[SOGGA] Ti2IrPtNi2Zn2 (#115): electronic DOS in a window of about ±0.2 eV centered on the Fermi energy = 0.612 states/eV per atom
[PET-OMat-S (machine-learned potential)] Na9PTe3 (#221): V/N = 29.3 Å³/atom
[TM] RuNi6Cu5 (#71): total magnetic moment per atom = 0.25 μ_B/atom
[HSE] SrZn5Se6 (C2/m): D_calc = 5.669 g cm⁻³, mean nearest-neighbor separation = 2.551 Å, unit-cell parameter a = 6.745 Å, lattice constant b = 11.91 Å, c lattice constant = 6.801 Å, conventional unit-cell parameter β = 107.8 degrees
[B1WC] Sc2S2Se (#160): calculated lowest direct band-gap energy E_dir = 2.930 eV
[r²SCAN] Ca2CuWO6 (C2/m), on the lattice of Sr2CuWO6: largest atomic spin magnetic moment = 0.669 μ_B
[GGA-PBEsol] Rb2SCl4Br2 (#139): Θ_D (elastic) = 167.8 K
[r²SCAN] LaFe2Ga (#194) (remark: doubtful): orbital moment m_orb of the most strongly magnetic element = 0.055 μ_B
[r²SCAN+rVV10] FeSeSN3Cl2 (#2): largest atomic spin magnetic moment = 2.910 μ_B
[MACE-MPA-0 (machine-learned potential)] Ca2Pd3AgSn4 (P-4m2): lowest zone-center optical phonon frequency (negative if imaginary) = 27.79 cm^-1
[PBEsol0] K2Mn2STeSe (#8): calculated bandgap = 2.84 eV
[PBEsol+DMFT] Pd4GeSi (#123): calculated bandgap = 0.00 eV
[HSEsol] FeOCl, nanosheet (remark: not the ground state): largest atomic spin magnetic moment = 4.192 μ_B
[HSE] In6AlSb3As4 (R3m): calculated bandgap = 0.00 eV
[HSE] CsKLaBiS4 (#10): calculated bandgap = 2.71 eV
[mBEEF] TaP (#225): calculated bandgap = 0.00 eV [measured: TaP (I41md): band gap 0 eV (metallic, no gap)]